crystal & case & theory & result & experiment \\
\hline
MnP-type NiGe & under biaxial strain of -3.6% in the (001) plane & DFT-PBEsol & a 5.107 Å; b lattice parameter 3.335 Å; cell parameter along the c axis 6.005 Å; density 8.529 g/cc; mean distance to the closest neighbouring atom 2.306 Å; minimum first-shell coordination distance d_min of Ni 2.306 Å & NiGe (Pnma): a = 5.381, b = 3.428, c = 5.811 Å (on the paper's own axes) \\
spinel CoGa2O4 & under uniaxial strain of +1% in the [110] direction & DFT-PBE & volume 10.8 Å^3/atom & - \\